{"compound": "CsCl-type rubidium chloride", "method": "AM05", "computed band gap [eV]": 4.76, "observed": "RbCl (rock salt, Fm-3m): band gap 8.5 eV (mostly low-temperature values)"}
{"compound": "Mg2Si", "space_group": "Fm-3m", "method": "PET-OMat-S (machine-learned potential)", "volume [Å³/atom]": 21.5, "observed": "volume 21.22 Å³/atom (diffraction)"}
{"compound": "Zn2SSe", "space_group": "P-4m2", "method": "PET-MAD-S 1.6 (machine-learned potential)", "remark": "without LO-TO splitting", "highest zone-center phonon frequency [cm-1]": 284}
{"compound": "Si2CGe", "space_group": "P3m1", "system": "under biaxial strain of +2% in the (0001) plane", "method": "PW91", "computed band gap [eV]": 0.00}
{"compound": "cubic STO", "system": "uniaxial [001] strain of +1.5%", "method": "DFT-PBE", "energy relative to the unstrained cell [meV/atom]": 2.052, "uniaxial stress, positive in tension [GPa]": 3.697}
{"compound": "GeSi5C6", "space_group": "P3m1", "method": "DFT-r2SCAN", "hole mass (harmonic mean over directions) [m_e]": 0.587}
{"compound": "LiAgIn2Te4", "space_group": "I-4", "method": "DFT (LDA)", "volume [Å³/atom]": 31.2}
{"compound": "CaLaC12", "space_group": "P4/mmm", "method": "rev-vdW-DF2", "density [g/cm³]": 2.725, "mean distance to the nearest neighbour [Å]": 1.546, "lattice constant a [Å]": 4.362, "lattice constant c [Å]": 10.35, "mean distance from the Ca site to its 16 nearest neighbours [Å]": 2.807}
{"compound": "ordered Sc0.125In0.875N", "space_group": "C2/m", "system": "uniaxial [001] strain of -3%", "method": "DFT-PBE", "energy relative to the unstrained cell [meV/atom]": 9.684, "uniaxial stress, positive in tension [GPa]": -8.015}
{"compound": "A15 Nb3Au", "method": "vdW-DF-cx", "volume [Å³/atom]": 17.5, "observed": "volume 17.56 Å³/atom (diffraction)"}
{"compound": "Sr2ScTaO6", "space_group": "P4/mmm", "system": "at the lattice parameters of Sr2ScVO6", "method": "DFT-PBEsol", "computed smallest direct gap [eV]": 1.143}
{"compound": "ScLaSi2O7", "space_group": "C2", "method": "DFT-PBEsol", "volume [Å³/atom]": 12.7}